We ran SevenNet-l3i5+D3(BJ) (machine-learned potential) on Na3ZrF8 (space group Cmcm) (remark: without LO-TO splitting) and found that its highest-frequency Γ mode without LO–TO splitting is 578 cm-1. When MgPtO2 (space group R-3m) is calculated with PBE, the enthalpy of formation is -1.41 eV/atom. We ran PBEsol on violarite (FeNi2S4) (space group Fd-3m) (+0.75% biaxial strain in the (111) plane) and found that its calculated energy band gap is 0.00 eV. When rock-salt RbCl (space group Fm-3m) (at 1 GPa) is calculated with GW (G₀W₀@PBE), the calculated direct band gap is 7.966 eV. As measured, RbCl (NaCl type, Fm-3m) at ambient pressure has a band gap of 8.2 eV. We ran TASK on titanium nickel silicide (TiNiSi) (space group F$\bar{4}$3m) and found that its orientationally averaged effective hole mass (harmonic average) is 0.921 m_0. We ran PBEsol on KNbO3 (space group Pm-3m) and found that its volume is 12.7 A^3/atom. In the lab, KNbO3 (P4mm) shows a volume of 12.98 Å³/atom (diffraction). When ordered Mg$_{0.75}$Zn$_{0.25}$O (space group P4/mmm) is calculated with HSE06@PBE, the calculated direct band gap is 4.965 eV. When HfGeN$_2$ (space group P4/mmm) is calculated with revPBE (remark: without LO-TO splitting), the highest-frequency Γ mode without LO–TO splitting is 397 cm-1. When ordered In$_{0.5}$Ga$_{0.5}$As$_{0.75}$Sb$_{0.25}$ (space group Pm) (+3% biaxial strain parallel to (001)) is calculated with PBEsol, the unit-cell parameter a is 6.135 Å, the unit-cell parameter b is 4.344 Å, the c lattice constant is 8.372 Å, the D$_{calc}$ is 5.325 g cm⁻³, the average distance from each atom to its closest neighbor is 2.549 Å and the shortest In–neighbor distance in the first coordination shell is 2.654 Å. When intermetallic W$_2$Mo (space group Fmmm) (ε = +1.5% along [010], all other strain components zero) is calculated with SCAN, the DOS near E$_F$ (about ±0.2 eV) is 0.455 states/eV per atom and the average Fermi velocity is 7.962 10⁵ m/s. We ran LDA on ordered Si$_{0.625}$Ge$_{0.375}$ (space group P$\bar{4}$3m) and found that its lowest ω$_{opt}$(Γ) (< 0 if imaginary) is 99.34 cm-1. When GaBN$_2$ (space group R3m) (at 5 GPa) is calculated with LDA (VWN), the calculated direct band gap is 3.492 eV. When boron arsenide (BAs) (space group Fm$\bar{3}$m) is calculated with PBE, the DOS near E$_F$ (about ±0.2 eV) is 0.394 states/eV per atom, the average Fermi velocity is 12.39 10⁵ m/s and the energy difference ΔE with respect to the zincblende phase is 894.7 meV per atom. When tetragonal molybdenum monoboride (-0.8% biaxial strain parallel to (001)) is calculated with LDA (remark: doubtful: the average over energy may be far from the value at the Fermi level itself, and can even change the other way), the DOS near E$_F$ (about ±0.2 eV) is 0.318 states/eV per atom. We ran PBEsol0 on scandium indium oxide (ScInO$_3$) (space group R32) and found that its calculated energy band gap is 4.98 eV. When intermetallic LiPd (space group P$\bar{6}$m2) is calculated with WC, the DOS near E$_F$ (about ±0.2 eV) is 0.312 states/eV per atom, the average Fermi velocity is 7.607 10⁵ m/s, the G$_{VRH}$ is 37.06 GPa, the Young's modulus E in the Hill approximation is 97.99 GPa, the C$_{11}$ is 186.7 GPa and the C$_{12}$ is 96.10 GPa.